* In2NAs (space group P3m1): PBEsol cell volume per atom 21 Å3/atom
* beta-elemental mercury: PBEsol cell volume per atom 24 Å3/atom [experimental value: Hg (P21/c): volume = 45.13 Å³/atom (diffraction)]
* mercury magnesium zinc selenide HgMgZnSe₃ (space group P1): MACE-MPA-0 (machine-learned potential) cell volume per atom 27 Å3/atom
* ordered Hg₀.₇₅Zn₀.₂₅S₀.₅Se₀.₅ (space group Pmm2): PBEsol cell volume per atom 25 Å3/atom
* C49 titanium disilicide: PBE cell volume per atom 14 Å3/atom [experimental value: TiSi2 (Fddd): volume = 14.14 Å³/atom (diffraction)]
* titanium monosilicide (space group Cmmm): PBE cell volume per atom 15 Å3/atom
* Janus SnSSe: PBE+D3(BJ) cell volume per atom 24 Å3/atom
* TiPtSe3Te (space group Cm): PBE+D3(BJ) cell volume per atom 22 Å3/atom